Calculated properties

A neutral Mg vacancy in MgSiO3 (R32) (40-atom cell, from the pure elements) was studied in SevenNet-l3i5 (machine-learned potential), where its E_form equals 7.24 eV.
Within DFT (PBE), a (111) film of Cu (about 8 Å thick, with Co for the outermost Cu) is found to have an electronic DOS in a window of about ±0.2 eV centered on the Fermi energy of 1.051 states/eV per atom, a spin polarization near the Fermi level of -67.76 % and a maximum local spin moment of 1.683 Bohr magnetons.
Within DFT (PBE), PbCdTe2(11-20) (No. 166) (4.5 Å slab) is found to have an E_surf of 0.10 J/m2.
A neutral Ga-on-Al antisite defect (Ga_{Al}) (site 1 of 2) in GaAl2BN4 (No. 42) (32-atom supercell, referenced to the pure elements) was studied in PBE+D3 (remark: doubtful: it includes the strain energy of another functional's geometry), where its E_form equals 1.86 eV.
Within MACE-MPA-0+D3(BJ) (machine-learned potential), In on the Hf site (In_{Hf}) (next to 6 S) in Hf2S3Se (No. 156) (1 out of 8) is found to have an energy of substitution of 4.15 eV.
Within optB88-vdW, a neutral O interstitial in Si (I41/amd) (under +1% of biaxial strain in the (001) plane, 32-atom cell) is found to have a calculated largest E_g near the Fermi energy of 0.649 eV and a calculated occupied-unoccupied gap of 0.649 eV. When undoped Si (cubic, Fd-3m) is measured, the band gap is 1.11 eV.
Sn2GeSi (No. 160) was studied in PET-OMat-S (machine-learned potential), where its E_form equals 0.10 eV/atom.
Within WC, TaTiSi2 (Cmmm) (remark: doubtful: it includes the strain energy of another functional's geometry) is found to have an E_form of -0.43 eV/atom.
Al on the Si site (Al_{Si}) (site 1 of 3) in SiGe (No. 44) (1 out of 15) was studied in DFT (PBE) (remark: doubtful: it includes the strain energy of another functional's geometry), where its energy of substitution equals 0.55 eV.
Within DFT (PBE), Ta2O5 (Cmmm) is found to have a volume per atom of 14.1 Å3/atom. In experiments on Ta2O5 (Pmmm), the volume is 12.73 Å³/atom (diffraction).
A neutral Rh-on-Cu antisite (next to 8 Al and 6 Cu) in RhCu5Al6 (Pmmm) (24-atom cell) was studied in DFT (PBEsol), where its electronic DOS in a window of about ±0.4 eV centered on the Fermi energy equals 0.250 states/eV per atom.
PdNi3Si4 (No. 11) was studied in DFT (PBE), where its a-axis lattice constant equals 7.804 Å, its b lattice parameter equals 3.401 Å and its lattice parameter c equals 7.845 Å.
Within DFT (PBEsol), the (100) surface of BaCdSbF (P4/nmm) (9.3 Å film) (remark: doubtful: it includes the strain energy of another functional's geometry) is found to have an E_surf of 0.53 J/m2.
HfTiSi8C10 (Cm) was studied in DFT (PBEsol), where its average electron effective mass equals 0.37 mₑ.
Within DFT (PBEsol), K2PtH4(100) (No. 139) (11.3 Å slab) is found to have an EA of 2.40 eV.
Within HSE06@PBE, α-quartz silica(0001) (5.5 Å slab) is found to have a calculated band gap of 5.33 eV. Experiment gives bulk SiO2 (α-quartz, P3121) a band gap of 8.9 eV.
Within PW91, an ultrathin sheet of Sb2SeTe2 (No. 160) (2-layer) is found to have a directionally averaged hole effective mass (harmonic mean) of 0.237 mₑ.
The (110) surface of ScYN2 (P4/mmm) (11.7 Å film) was studied in DFT (r2SCAN), where its calculated band gap equals 0.39 eV.
Within BLYP, the (11-20) surface of MgZnO2 (P3m1) (8.2 Å film) (remark: doubtful: it includes the strain energy of another functional's geometry) is found to have an E_surf of 1.04 J/m2.
Within DFT (PBE), Te on the As site (Te_{As}) (site 2 of 5) in Al6As5Sb (No. 156) (1 out of 20) is found to have an a-axis lattice constant of 4.136 Å, a lattice parameter c of 20.19 Å, a ⟨d_NN⟩ (dopant site, 4-fold coordination) of 2.729 Å and a relative variation of the volume per atom of 1.280 %.
Within DFT (r2SCAN), Al3PAsSb (Cm) (remark: doubtful: it includes the strain energy of another functional's geometry) is found to have an E_form of -0.51 eV/atom.
Within DFT (PBE), the (11-20) surface of AuInSn (P3m1) (9.4 Å film) is found to have an E_surf of 0.46 J/m2.
Within DFT (PBEsol), Te substituting for As in NaZnAs (P4/nmm) (under +2.25% of biaxial strain in the (001) plane, 12.5% Te) is found to have an a-axis lattice constant of 4.217 Å, a lattice parameter c of 7.011 Å, a ⟨d_NN⟩ (dopant site, 4-fold coordination) of 2.833 Å and a relative variation of the volume per atom of 1.010 %.
gallium phosphide was studied in PET-OMat-S (machine-learned potential), where its largest normal-mode wavenumber at the simulation cell's Brillouin-zone center equals 349.1 cm-1.